Crystal	Space group	Theory	Result	lab value
ordered AlP0.5As0.5	R3m	DFT-PBE	elastic constant C13 37.62 GPa; elastic constant C33 148.8 GPa; elastic constant C44 38.11 GPa; Poisson's ratio (Hill average) 0.258; Vickers hardness (empirical estimate) 6.509 GPa; longitudinal speed of sound in a polycrystal 6.650 km/s	-
1T-PtSe2	P-3m1	vdW-DF-cx	elastic constant C13 41.62 GPa; elastic constant C33 45.74 GPa; elastic constant C44 33.11 GPa; Poisson's ratio (Hill average) 0.270	PtSe2 (layered, P-3m1): C33 31.8 GPa (film, low-frequency Raman and coherent phonon spectroscopy)
ordered Nb0.5Ta0.5Si	P4/mmm	DFT-PBE	elastic constant C13 47.23 GPa; elastic constant C33 374.9 GPa; elastic constant C44 30.43 GPa; Poisson's ratio (Hill average) 0.320; longitudinal speed of sound in a polycrystal 5.504 km/s; transverse speed of sound in a polycrystal 2.834 km/s	-
Mg3SeTe2	P3m1	DFT-r2SCAN	elastic constant C13 26.42 GPa; elastic constant C33 69.99 GPa; elastic constant C44 12.48 GPa; Poisson's ratio (Hill average) 0.338; longitudinal speed of sound in a polycrystal 4.074 km/s; transverse speed of sound in a polycrystal 2.017 km/s	-
CsLaTe2	R-3m	DFT-PBEsol	elastic constant C13 18.59 GPa; elastic constant C33 45.33 GPa; elastic constant C44 17.39 GPa; Poisson's ratio (Hill average) 0.271; longitudinal speed of sound in a polycrystal 2.953 km/s; transverse speed of sound in a polycrystal 1.656 km/s	-
CNNbTa	P3m1	DFT-PBEsol	elastic constant C13 221.0 GPa; elastic constant C33 395.4 GPa; elastic constant C44 23.65 GPa; Poisson's ratio (Hill average) 0.426; longitudinal speed of sound in a polycrystal 5.432 km/s; transverse speed of sound in a polycrystal 1.953 km/s	-
CuO	P6_3mc	DFT (LDA)	elastic constant C13 157.1 GPa; elastic constant C33 305.7 GPa; elastic constant C44 19.90 GPa; Poisson's ratio (Hill average) 0.436; longitudinal speed of sound in a polycrystal 5.603 km/s; transverse speed of sound in a polycrystal 1.892 km/s	CuO (C2/c): Poisson's ratio 0.31 (polycrystal, measured elastic data extrapolated to full density)
Sc2GaAlO6	R3	DFT-PBEsol	elastic constant C13 124.6 GPa; elastic constant C33 307.4 GPa; elastic constant C44 95.66 GPa; Poisson's ratio (Hill average) 0.307; longitudinal speed of sound in a polycrystal 8.478 km/s; transverse speed of sound in a polycrystal 4.475 km/s	-
ordered ZnSe0.5Te0.5	P3m1	DFT-PBEsol	elastic constant C13 32.41 GPa; elastic constant C33 110.7 GPa; elastic constant C44 20.87 GPa	-
Al3PAs2	I-4m2	optB88-vdW	elastic constant C13 52.12 GPa; elastic constant C33 112.6 GPa; elastic constant C44 56.96 GPa; Poisson's ratio (Hill average) 0.246; Vickers hardness (empirical estimate) 6.695 GPa; longitudinal speed of sound in a polycrystal 6.407 km/s	-
ordered TiPtSi0.5Ge0.5	P-4m2	DFT-PBEsol	elastic constant C13 143.0 GPa; elastic constant C33 234.2 GPa; elastic constant C44 90.71 GPa; Poisson's ratio (Hill average) 0.325; longitudinal speed of sound in a polycrystal 5.262 km/s; transverse speed of sound in a polycrystal 2.682 km/s	-
CNbTa	P3m1	DFT-PBE	elastic constant C13 129.2 GPa; elastic constant C33 461.4 GPa; elastic constant C44 109.0 GPa; Poisson's ratio (Hill average) 0.275; longitudinal speed of sound in a polycrystal 6.032 km/s; transverse speed of sound in a polycrystal 3.361 km/s	-
InN2Y	R-3m	DFT-PBEsol	elastic constant C13 94.21 GPa; elastic constant C33 300.6 GPa; elastic constant C44 69.60 GPa; Poisson's ratio (Hill average) 0.286; longitudinal speed of sound in a polycrystal 6.317 km/s; transverse speed of sound in a polycrystal 3.459 km/s	-
ordered Sc0.5In0.5N	R-3m	DFT-PBE	elastic constant C13 88.18 GPa; elastic constant C33 339.4 GPa; elastic constant C44 76.33 GPa; Poisson's ratio (Hill average) 0.264; longitudinal speed of sound in a polycrystal 7.010 km/s; transverse speed of sound in a polycrystal 3.969 km/s	-
BeCdSSe	R3m	DFT-PBEsol	elastic constant C13 45.05 GPa; elastic constant C33 144.0 GPa; elastic constant C44 24.23 GPa; Poisson's ratio (Hill average) 0.319; longitudinal speed of sound in a polycrystal 4.699 km/s; transverse speed of sound in a polycrystal 2.424 km/s	-
wurtzite CdTe	-	DFT-PBE	elastic constant C13 23.59 GPa; elastic constant C33 65.40 GPa; elastic constant C44 11.56 GPa; Poisson's ratio (Hill average) 0.335; longitudinal speed of sound in a polycrystal 3.175 km/s; transverse speed of sound in a polycrystal 1.583 km/s	CdTe (F-43m): Poisson's ratio 0.4; CdTe (zincblende, F-43m): longitudinal speed of sound 3.4 km/s (300 K), transverse speed of sound 1.7 km/s (300 K)